Calculated properties

## Ga2TeSe (R3m), sheet, 3 layers
HSE06@PBE results
calculated lowest direct band-gap energy E_dir: 1.248 eV
measured: GaTe0.5Se0.5 (alloy, monoclinic, C2/m): band gap = 1.8 eV (nanostructure, photoluminescence)

## YInN2 (I41/amd)
MACE-MPA-0 (machine-learned potential) results
mean atomic volume: 13.9 Å3/atom

## ZnNi3O4 (R-3m), neutral oxygen vacancy (V_O) (next to 4 Ni and 2 Zn), 32-site supercell
DFT (PBEsol) results
mean radial shift ⟨Δr⟩ of the defect's first neighbours (negative if inward): -0.131 Å
largest atomic shift in the host crystal: 0.228 Å

## MgO, (110) film, about 8 Å thick, with copper in place of the outermost magnesium
DFT (PBE) results
density of electronic states g(E) within roughly 0.2 eV on either side of the Fermi level: 0.483 states/eV per atom

## Heusler MnRh2Ge (Fm-3m), (110) surface, 8.5 Å film
DFT (PBEsol) results
net magnetic moment μ: 1.07 μB/atom

## Mg2Zn3S5 (R3m), (11-20) surface, 5.8 Å film
DFT (PBEsol) results
average nearest-neighbour interatomic distance: 2.304 Å
film thickness measured between the outermost atomic centers: 4.259 Å
shortest interatomic distance: 2.237 Å

## WTiC2(10-10) slab (R-3m), 4.4-Å-thick slab
DFT (PBEsol) results
E_vac − E_F: 4.34 eV

## MnP-type NiSi(100) slab, 7.8-Å-thick slab
r2SCAN meta-GGA results
E_vac − E_F: 4.91 eV
measured: NiSi (Pnma): work function = 4.7 eV

## PbO (Pmn21), sheet, 3-layer-thick film
LDA (VWN) results
calculated lowest direct band-gap energy E_dir: 1.903 eV
measured: bulk PbO (P4/nmm): smallest direct gap = 2.84 eV (300 K, optical absorption)

## LiAsSe2 (Cc), (010) surface, 13.5 Å film
PET-OMAD-S (machine-learned potential) results
surface energy: 0.22 J/m^2

## Hf2ZrCN2 (P-3m1), neutral oxygen in an interstitial position (O_i), 24-site supercell
r2SCAN meta-GGA results
largest atomic shift in the host crystal: 0.253 Å

## SnGe4Si (P3m1), neutral tin-on-silicon antisite defect (Sn_Si), pure-element reservoirs, 54-atom supercell
vdW-DF-cx results
remark: doubtful: it includes the strain energy of another functional's geometry
defect formation enthalpy ΔH_f: -0.12 eV

## TiVO4 (Cmmm), neutral O interstitial, 24-atom cell
HSE06 hybrid DFT results
net spin magnetization integrated over the cell: 2 Bohr magnetons
maximum atom-resolved spin moment: 0.735 Bohr magnetons

## InSbTe3 (R3m), sheet, 3-layer-thick film
DFT-LDA results
calculated band gap E_g: 0.00 eV

## Sb4S3Te3 (Cm), sheet, layer number N = 1
MACE-MPA-0+D3(BJ) (machine-learned potential) results
ΔH_f: -0.13 eV per atom

## BaSr2Ti2SnO9 (P3m1)
MACE-MPA-0 (machine-learned potential) results
ΔH_f: -2.95 eV per atom

## AlIr(11-20) slab (R-3m), 5.6-Å-thick slab
DFT (PBE) results
E_vac − E_F: 4.58 eV

## PdNiGe (P3m1), (11-20) surface, 6.1 Å film
DFT (PBE) results
E_vac − E_F: 4.70 eV

## Nb2VSi6 (C222), neutral vanadium-on-silicon antisite defect (next to 2 Nb, 5 Si and 3 V), pure-element reservoirs, 36-atom supercell
DFT (PBEsol) results
defect formation enthalpy ΔH_f: 1.62 eV

## BiSbSe2Te (C2/m)
HSEsol results
calculated lowest direct band-gap energy E_dir: 0.528 eV
measured: BiSbSe2Te (tetradymite solid solution, R-3m): band gap = 0.3 eV (77 K, scanning tunneling spectroscopy)

## SiGe3C4, sheet
revTPSS results
IP: 4.92 eV

## GaAlAsSb(11-20) slab (P3m1), 6.3-Å-thick slab
DFT-LDA results
remark: doubtful: it includes the strain energy of another functional's geometry
surface energy: 0.64 J/m^2

## TiO2 (P42/nmc)
HSE06 hybrid DFT results
calculated band gap E_g: 3.97 eV
measured: TiO2 (phase not stated): band gap = 3.1 eV (298 K)

## BiAsSe2Te (R3m), sheet, 2 layers
PBE+D3(BJ) results
calculated lowest direct band-gap energy E_dir: 0.584 eV